| compound | symmetry | system | theory | remark | result | experimental value |
|---|---|---|---|---|---|---|
| 1T-SnSSe | - | - | PBE+D3(BJ) | - | D_calc 5.315 g cm⁻³; average nearest-neighbor distance 2.640 Å; lattice parameter along the a axis 3.749 Å; cell length c 5.897 Å; Sn-site bond length averaged over the 6 nearest neighbours 2.654 Å | - |
| β-TaNO | P21/c | -1.5% biaxial strain in the (001) plane | GGA-PBE | - | hole effective mass m_h* harmonically averaged over directions 1.282 mₑ; strain energy 8.493 meV per atom; mean in-plane stress (negative in compression) -8.248 GPa | - |
| sinoite (Si₂N₂O) | - | (010)-plane biaxial strain: -1.5% | PBE+D3(BJ) | - | volume 11.5 Å3/atom | unstrained Si2N2O (Cmc21): volume = 11.70 Å³/atom (diffraction) |
| L12 LaPb3 | Pm-3m | - | rev-vdW-DF2 | without LO-TO splitting | highest phonon wavenumber at q = 0 (without LO–TO splitting) 110 cm⁻¹ | - |
| Ruddlesden-Popper Ba2ZrO4 | I4/mmm | - | PET-MAD-S 1.6 (machine-learned potential) | - | K_0 111 GPa | - |
| Ag₆CS | P-6m2 | - | GGA-PBEsol | - | volume 16.3 Å3/atom | - |
| 6H-SiC | - | +1.5% strain applied along the [0001] axis | GGA-PBEsol | - | lattice parameter along the a axis 3.080 Å; cell length c 15.38 Å; D_calc 3.163 g cm⁻³; average nearest-neighbor distance 1.892 Å; minimum distance from C to its nearest neighbors 1.892 Å; largest C–ligand distance in the first coordination shell 1.919 Å | unstrained SiC (6H, P63mc): a = 3.081, c = 15.17 Å (300 K), density = 3210 kg/m³, or 3.21 g/cm³ (300 K) |
| Cs₃FeO₃ | P2₁/c | - | PBE+U | - | volume 25.1 Å3/atom | - |